First-principles data

compound  symmetry  system  experiment  theory  remark  result
Sn₂SiHfO₈  Pmmm, no. 47  -  -  GGA-PBEsol  -  mean atomic volume 11.3 Å3/atom
GeSi2N4  Cc  Al substituting for Ge, 1 in 4  -  GGA-PBE  -  energy of substitution -1.42 eV
Na2H  P-3m1  -  -  r²SCAN  -  DOS within ~0.4 eV of E_F 0.172 states/eV per atom
vanadium tantalum niobium carbide VTaNbC₃  Imm2, no. 44  (010)-oriented surface, 6.6 Å film  -  GGA-PBE  -  DOS within ~0.2 eV of E_F 0.503 states/eV per atom
titanium palladium silicide TiPdSi  F-43m, no. 216  (110)-oriented surface, 10.3 Å film  -  GGA-PBEsol  -  mean nearest-neighbour distance 2.460 angstrom; film thickness t from the outermost nuclear positions 8.200 angstrom; minimum interatomic distance 2.411 angstrom
anatase hafnium oxide  -  (001)-oriented surface, 7.9 Å film  -  SevenNet-0 (machine-learned potential)  -  surface formation energy 1.26 J/m²
ordered Ba₀.₇₅Sr₀.₂₅MoO₄  P1, no. 1  fluorine incorporated on the oxygen sublattice (site 16 of 16), 1 in 32  -  r²SCAN  -  net μ_spin per cell 1 μ_B
A15 OsMo₃  -  neutral molybdenum-site vacancy, 32-atom cell, Mo-rich  -  SevenNet-0 (machine-learned potential)  -  defect formation energy 2.42 eV
Si₂CGe  R3m, no. 160  (11-20)-oriented surface, 8.5 Å film  -  PBE+D3(BJ)  -  DOS within ~0.2 eV of E_F 0.189 states/eV per atom
Bi5Sb3  R3m  Pb substituting for Sb, 1 in 12  -  revTPSS  doubtful: it includes the strain energy of another functional's geometry  energy of substitution 0.52 eV
AgBiS2  R-3m  (11-20) surface, 6.2 Å film  -  HSE  -  ionization potential 5.55 eV
Li-Mg compound LiMg₃  Fm-3m, no. 225  -  -  PET-OMAD-S (machine-learned potential)  -  VRH shear modulus G 15.22 GPa; Young's modulus (Voigt–Reuss–Hill average) 39.20 GPa; ΔH_mix from the Im-3m end members Li and Mg -47.54 meV per atom; ν_H 0.287
gallium aluminum nitride Ga₂AlN₃  Immm, no. 71  (010)-oriented surface, 6.2 Å film  -  LDA  -  surface formation energy 1.31 J/m²
Li-In compound Li₅In₄  P-3m1, no. 164  -  -  PET-OMat-S (machine-learned potential)  -  mean atomic volume 19.6 Å3/atom
fcc iridium  Fm-3m, no. 225  (001)-oriented surface, 3.8 Å film  work function = 5.67 eV (fcc, single crystal, (001) face)  vdW-DF-C09  -  E_vac − E_F 5.32 eV
ordered Hf₀.₅Zr₀.₅SeTe  P-3m1, no. 164  neutral selenium-site vacancy, 24-atom cell, from the pure elements  -  rev-vdW-DF2  -  defect formation energy 3.73 eV
yttrium gold germanide YAuGe  P6₃mc, no. 186  (11-20)-oriented surface, 6.7 Å film  -  GGA-PBE  -  mean nearest-neighbour distance 2.776 angstrom; film thickness t from the outermost nuclear positions 5.024 angstrom; minimum interatomic distance 2.674 angstrom
L12 Pd₃Co  -  -  -  rSCAN  -  calculated E_gap 0.00 eV
ordered Hf₀.₅Zr₀.₅O₂  Pc, no. 7  (010)-oriented surface, 10.5 Å film  -  r²SCAN  -  surface formation energy 1.47 J/m²
ordered CdSnAs₁.₅P₀.₅  C2, no. 5  -  -  PET-OMAD-S (machine-learned potential)  -  S-wave velocity of the polycrystalline material 2.157 km/s; Debye temperature from elastic constants 238.5 K
titanium niobium carbide TiNbC₂  P4/mmm, no. 123  (110)-oriented surface, 8.8 Å film  -  GGA-PBEsol  -  mean nearest-neighbour distance 2.118 angstrom; film thickness t from the outermost nuclear positions 6.664 angstrom; minimum interatomic distance 2.041 angstrom
Co-Ni-Cu compound Co₂Ni₂Cu  R-3m, no. 166  -  -  EAM (force field)  -  elastic modulus C44 60.54 GPa; ν_H 0.311; longitudinal wave speed c_L in a polycrystal 5.408 km/s; S-wave velocity of the polycrystalline material 2.834 km/s; Debye temperature from elastic constants 422.3 K
Pt-Cu compound PtCu₂  P2₁/m, no. 11  -  -  MACE-MPA-0 (machine-learned potential)  -  mean atomic volume 13.4 Å3/atom
germanium selenide (GeSe)  -  2D sheet  -  LDA  -  ionization potential 4.39 eV
ordered Cd₀.₈Zn₀.₂S₀.₆Se₀.₄  Cm, no. 8  phosphorus incorporated on the sulfur sublattice (site 1 of 3), 1 in 9  -  HSE  doubtful  net μ_spin per cell 0.000 μ_B; largest local spin magnetic moment μ_spin 0.054 μ_B
body-centered cubic molybdenum  -  substitutional cobalt dopant, 1 in 32  -  GGA-PBEsol  -  DOS within ~0.4 eV of E_F 0.714 states/eV per atom; spin polarization around the Fermi energy -1.98 %; net μ_spin per cell 2.106 μ_B; largest local spin magnetic moment μ_spin 1.571 μ_B
Sn-Bi compound SnBi  I-4m2, no. 119  (100)-oriented surface, 15.5 Å film  -  r²SCAN  -  DOS within ~0.2 eV of E_F 0.491 states/eV per atom
La-Sn compound La₄Sn₃  I-43d, no. 220  -  -  WC  -  DOS within ~0.4 eV of E_F 0.701 states/eV per atom
Ga₆Se₅S  -  2D sheet  -  PBE0@PBE  doubtful  CBM depth below vacuum 3.05 eV
FeNiB2  C2/m  neutral Fe-on-Ni antisite, 24-atom cell, from the pure elements  -  PET-OMat-S (machine-learned potential)  -  defect formation energy -0.31 eV
strontianite (strontium carbonate)  -  (001)-oriented surface, 12.8 Å film  -  MACE-MPA-0 (machine-learned potential)  -  surface formation energy 0.75 J/m²
rock-salt ScN  Fm-3m  (001) surface, 11.2 Å film  bulk ScN (rock salt, Fm-3m): band gap = 1.2 eV (ARPES)  GGA-PBEsol  -  calculated E_gap 0.00 eV